We ran LAK on HgPbO3 (R32) (remark: doubtful) and found that its D(E) averaged from about 0.2 eV below to about 0.2 eV above EF is 0.081 states/eV per atom. When Mo (Im-3m) is calculated with LAK, the D(E) averaged from about 0.2 eV below to about 0.2 eV above EF is 0.533 states/eV per atom, the Fermi-surface average of vF is 8.149 10⁵ m/s, the Voigt–Reuss–Hill shear modulus is 113.0 GPa, the isotropic Young's modulus in the Voigt–Reuss–Hill (VRH) scheme is 293.7 GPa, the C11 is 447.8 GPa and the C12 is 142.3 GPa. Experiment gives it a shear modulus of 125.6 GPa (bcc, polycrystal, 293 K), a Young's modulus of 324 GPa (bcc, 298 K), a C11 of 464 GPa (bcc) and a C12 of 163 GPa (body-centered cubic, quoted earlier experiment). We ran PBE on ThCr2Si2-type LaCo2P2 (I4/mmm, #139) and found that its D(E) averaged from about 0.2 eV below to about 0.2 eV above EF is 0.711 states/eV per atom, its spin polarisation near the Fermi level is 34.74 %, its highest spin magnetic moment among all atomic sites is 0.462 Bohr magnetons, its free-carrier plasma energy averaged over all directions is 3.898 eV, its intraband plasma frequency ωp (E ∥ ab) is 3.865 eV and its intraband plasma energy for polarisation parallel to the c axis is 3.964 eV. In experiments on LaCo2P2 (I4/mmm), the ordered moment is 0.4 μB (tetragonal, for Co). We ran LDA on Ti2ZrMoC4 (C2/m, #12) (-1.5% biaxial strain parallel to (001)) and found that its D(E) averaged from about 0.2 eV below to about 0.2 eV above EF is 0.344 states/eV per atom, its E_strained − E_unstrained is 9.860 meV per atom and its mean in-plane stress σ∥ (positive = tensile) is -10.36 GPa. When ordered TiGe0.5Si0.5 (P4/mmm, #123) is calculated with PBE, the D(E) averaged from about 0.2 eV below to about 0.2 eV above EF is 0.613 states/eV per atom and the Fermi-surface average of vF is 3.782 10⁵ m/s. We ran PBEsol on Pb2TiBiO6 (Fm-3m, #225) (pressure: 4 GPa) and found that its D(E) averaged from about 0.2 eV below to about 0.2 eV above EF is 0.198 states/eV per atom. We ran LAK on Ag3In3Au2 (Pmm2) (at 4 GPa) and found that its D(E) averaged from about 0.2 eV below to about 0.2 eV above EF is 0.278 states/eV per atom. We ran PBEsol on η2-AlCu (C2/m) (started as P-1) and found that its D(E) averaged from about 0.2 eV below to about 0.2 eV above EF is 0.216 states/eV per atom. We ran r2SCAN on NiSi (Pmmn, #59) (+0.75% biaxial strain parallel to (001)) and found that its D(E) averaged from about 0.2 eV below to about 0.2 eV above EF is 0.274 states/eV per atom and its Fermi-surface average of vF is 6.007 10⁵ m/s. We ran LDA on β-brass (CuZn) and found that its D(E) averaged from about 0.2 eV below to about 0.2 eV above EF is 0.236 states/eV per atom and its Fermi-surface average of vF is 13.74 10⁵ m/s. When Cs2InBiCl6 (P4/mmm, #123) is calculated with revPBE+D3(BJ) (remark: doubtful), the D(E) averaged from about 0.2 eV below to about 0.2 eV above EF is 0.170 states/eV per atom. When AlCo3 (P-6m2, #187) (at the lattice parameters of FeCo3) is calculated with PBE, the D(E) averaged from about 0.2 eV below to about 0.2 eV above EF is 0.772 states/eV per atom, the Fermi-surface average of vF is 2.887 10⁵ m/s, the spin polarisation near the Fermi level is -43.17 %, the highest spin magnetic moment among all atomic sites is 1.614 Bohr magnetons, the free-carrier plasma energy averaged over all directions is 5.027 eV and the intraband plasma frequency ωp (E ∥ ab) is 5.258 eV. When TiTaO4 (Cmmm, #65) ((100) biaxial strain, ε∥ = +1%, ε⊥ = 0) is calculated with PBEsol, the D(E) averaged from about 0.2 eV below to about 0.2 eV above EF is 0.532 states/eV per atom, the spin polarisation near the Fermi level is 47.27 %, the highest spin magnetic moment among all atomic sites is 0.459 Bohr magnetons, the E_strained − E_unstrained is 3.330 meV per atom and the mean in-plane stress σ∥ (positive = tensile) is 5.293 GPa. We ran PBEsol on VPbS2 (P63/mmc, #194) ((11-20) biaxial strain, ε∥ = -3%, ε⊥ = 0) (remark: doubtful) and found that its D(E) averaged from about 0.2 eV below to about 0.2 eV above EF is 0.286 states/eV per atom. We ran PBE on Pt7Sb (Fm-3m, #225) and found that its D(E) averaged from about 0.2 eV below to about 0.2 eV above EF is 1.133 states/eV per atom. We ran r2SCAN+rVV10 on TaWSSe3 (P3m1) and found that its D(E) averaged from about 0.2 eV below to about 0.2 eV above EF is 0.408 states/eV per atom. When NbMo (Imma) (on the lattice of WMo) is calculated with PBE, the D(E) averaged from about 0.2 eV below to about 0.2 eV above EF is 0.577 states/eV per atom, the Fermi-surface average of vF is 7.340 10⁵ m/s, the free-carrier plasma energy averaged over all directions is 7.780 eV and the mean ρ0 × λ over crystal directions is 6.876 10⁻¹⁶ Ω m². When Zr4C3N (R-3m, #166) is calculated with SCAN, the D(E) averaged from about 0.2 eV below to about 0.2 eV above EF is 0.154 states/eV per atom. When a sheet of Ni2SeTe (+2.4% uniaxial strain along a shortest lattice vector) is calculated with rSCAN, the D(E) averaged from about 0.2 eV below to about 0.2 eV above EF is 0.849 states/eV per atom. When Na2HgCl3 (P-3m1, #164) is calculated with WC, the D(E) averaged from about 0.2 eV below to about 0.2 eV above EF is 0.667 states/eV per atom. We ran PBEsol on Ti4GaAlC2 (P-6m2, #187) and found that its D(E) averaged from about 0.2 eV below to about 0.2 eV above EF is 0.339 states/eV per atom. We ran r2SCAN on PdNi3Ge2Si2 (Pm, #6) and found that its D(E) averaged from about 0.2 eV below to about 0.2 eV above EF is 0.274 states/eV per atom. We ran r2SCAN on beta-Pt2Si (+3.6% strain along the [0001] axis, no transverse cell relaxation) and found that its D(E) averaged from about 0.2 eV below to about 0.2 eV above EF is 0.209 states/eV per atom and its uniaxial stress (tension positive) is 7.993 GPa. We ran PBEsol+SOC on PtPdSn2 (P-3m1) and found that its D(E) averaged from about 0.2 eV below to about 0.2 eV above EF is 0.442 states/eV per atom and its Fermi-surface average of vF is 8.290 10⁵ m/s. When TlAuBi2 (P4/mmm, #123) is calculated with SCAN, the D(E) averaged from about 0.2 eV below to about 0.2 eV above EF is 0.479 states/eV per atom. When CdGeN2 (R3m) (-1% biaxial strain in the (0001) plane) is calculated with PBE, the D(E) averaged from about 0.2 eV below to about 0.2 eV above EF is 0.125 states/eV per atom, the E_strained − E_unstrained is 1.754 meV per atom and the mean in-plane stress σ∥ (positive = tensile) is -2.046 GPa. When CoPtNi2 (Pmmm, #47) is calculated with WC, the D(E) averaged from about 0.2 eV below to about 0.2 eV above EF is 1.188 states/eV per atom, the Fermi-surface average of vF is 2.663 10⁵ m/s, the spin polarisation near the Fermi level is -66.93 % and the highest spin magnetic moment among all atomic sites is 1.797 Bohr magnetons. When CrVS4 (P-6m2, #187) ((0001) biaxial strain, ε∥ = +1.5%, ε⊥ = 0) is calculated with LDA (VWN), the D(E) averaged from about 0.2 eV below to about 0.2 eV above EF is 0.520 states/eV per atom and the highest spin magnetic moment among all atomic sites is 0.000 Bohr magnetons. We ran PBE on WTiO4 (Cmmm, #65) (+2% biaxial strain parallel to (010)) and found that its D(E) averaged from about 0.2 eV below to about 0.2 eV above EF is 0.692 states/eV per atom, its E_strained − E_unstrained is 15.02 meV per atom and its mean in-plane stress σ∥ (positive = tensile) is 10.63 GPa. When Ge2Ga2Te5 (P-3m1) is calculated with revTPSS (remark: doubtful: the k-mesh, or the interpolation on it, may be too coarse), the D(E) averaged from about 0.2 eV below to about 0.2 eV above EF is 0.334 states/eV per atom. When beta-tin-type InSb (I-4m2) is calculated with r2SCAN, the D(E) averaged from about 0.2 eV below to about 0.2 eV above EF is 0.389 states/eV per atom and the Fermi-surface average of vF is 12.43 10⁵ m/s. We ran PBE on IrNiSi2 (Pmn21) (-3% biaxial strain in the (001) plane) and found that its D(E) averaged from about 0.2 eV below to about 0.2 eV above EF is 0.182 states/eV per atom, its E_strained − E_unstrained is 27.51 meV per atom and its mean in-plane stress σ∥ (positive = tensile) is -11.10 GPa.